Calculated properties

FeCo (Amm2, #38) by HISS (remark: doubtful: it relaxed to a cell whose proportions differ from the given one's by over 8%) → volume 13 Å³/atom [experiment: FeCo (Pm-3m): volume = 11.66 Å³/atom (diffraction)]
wurtzite AlAs by r2SCAN+D3(BJ) → volume 23 Å³/atom [experiment: AlAs (F-43m): volume = 22.67 Å³/atom (diffraction)]